Calculated properties

compound  symmetry  system  theory  remark  result  expt.
monoclinic SnNb$_2$WS$_8$  C2/m  -  PET-OMAD-S (machine-learned potential)  -  Hill shear modulus 27.66 GPa; VRH Young's modulus 69.10 GPa  -
MgLa2BiO6  R-3  at 12 GPa  r²SCAN  -  V/N 13.0 Å^3/atom  -
orthorhombic barium titanate  C222$_1$  +0.5% uniaxial strain along [001]  rigid-ion Morse (force field)  doubtful  strain energy E$_s$ 0.287 meV/atom; tension-positive uniaxial stress 1.381 GPa  -
orthorhombic Cu$_2$TlBr$_3$  Cmcm  -  AM05  -  V/N 27.4 Å^3/atom  -
rhombohedral GaInNSb  R3m  -  PBE  -  electronic DOS in a window of about ±0.2 eV centered on the Fermi energy 0.204 states/eV per atom  -
cubic lead fluoride  Fm$\bar{3}$m  -  GLLB-SC  -  calculated minimum direct energy gap 7.328 eV  band gap = 5.0 eV (cubic)
monoclinic TiNb$_2$Ta$_2$C$_5$  Cm  -2.4% biaxial strain in the (010) plane  PBE  -  a-axis length 10.20 angstrom; b 3.196 angstrom; cell parameter along the c axis 7.534 angstrom; ρ 10.19 g/cm³; mean nearest-neighbour (NN) spacing 2.155 angstrom; minimum distance from Nb to its nearest neighbors 2.155 angstrom  -
Ba3IrMn2O9  R3m  -4.5% biaxial strain in the (0001) plane  PBE  -  largest on-site spin moment 2.446 Bohr magnetons  -
tetragonal VTa$_2$C$_2$Si  I4mm  -  PBEsol  -  formation energy per atom -0.34 eV/atom  -
clinopyroxene CoCaSi$_2$O$_6$  -  +1% uniaxial strain along [010]  PBEsol+U  -  net magnetic moment μ 0.30 μB per atom  -
LaY3O6  Cm  +1.6% uniaxial strain along [001], other dimensions held  PBEsol  doubtful  reciprocal of the direction-averaged inverse hole effective mass 1.058 m_0  -
trigonal ordered Mg$_{0.25}$Zn$_{0.75}$O  P3m1  -1.2% biaxial strain in the (0001) plane  PBE  -  calculated band gap E$_g$ 1.13 eV  Mg0.25Zn0.75O (alloy, P63mc): band gap = 3.83 eV (film, optical absorption)
orthorhombic CoNiF$_2$Cl$_2$  Cmmm  -  PBE  doubtful: the gap is so narrow that the bands may be inverted  m$_e$* 3.82 m_0  -
MnFeCoSn  F-43m  -2.25% uniaxial strain along [110]  PBEsol  -  net magnetic moment μ 1.03 μB per atom  unstrained MnFeCoSn (F-43m): saturation moment per atom = 1.025 μB (5 K, SQUID-VSM magnetometry)
trigonal ordered Cd$_{0.5}$Hg$_{0.5}$Te  P3m1  -  r²SCAN  -  B$_0$ 40 GPa  -
chlorargyrite (silver chloride)  -  started as P21/m  r²SCAN  -  formation energy per atom -0.64 eV/atom  formation enthalpy = -127 kJ/mol (cubic, 298 K)
trigonal AlGaInSb$_3$  P3m1  -  PBE  -  V/N 32.2 Å^3/atom  -
hexagonal GeSi$_2$C$_3$  P6$_3$mc  -  PBE  -  a-axis length 3.148 angstrom; cell parameter along the c axis 15.45 angstrom; ρ 4.128 g/cm³; mean nearest-neighbour (NN) spacing 1.906 angstrom; minimum distance from Si to its nearest neighbors 1.883 angstrom; longest Si bond length in the first coordination shell 1.919 angstrom  -
Zr3HfO8  P4/mmm  at 3 GPa  LDA  -  m$_e$* 0.76 m_0  -
monoclinic ordered IrGe$_{0.5}$Si$_{0.5}$  P2$_1$  -  PET-OMat-S (machine-learned potential)  without LO-TO splitting  highest Γ-point phonon frequency 307 cm-1  -
rhombohedral Ni$_5$Pd$_2$  R$\bar{3}$m  no spin  PBEsol  -  total energy minus that of the run with ferromagnetic starting moments 67.06 meV per Ni atom  -
molybdenum ditelluride  -  2D form, +1% biaxial strain in its plane  LDA  -  lowest zone-center optical phonon frequency (negative if imaginary) 119.4 cm-1  -
β-NaFeO2-type magnesium silicon nitride  -  +2% biaxial strain in the (010) plane, other dimensions held  PBE+D3  -  reciprocal of the direction-averaged inverse hole effective mass 1.429 m_0  -
AlGaIn2Sb4  P-4m2, no. 115  -  MACE-MPA-0 (machine-learned potential)  -  formation energy per atom -0.13 eV/atom  -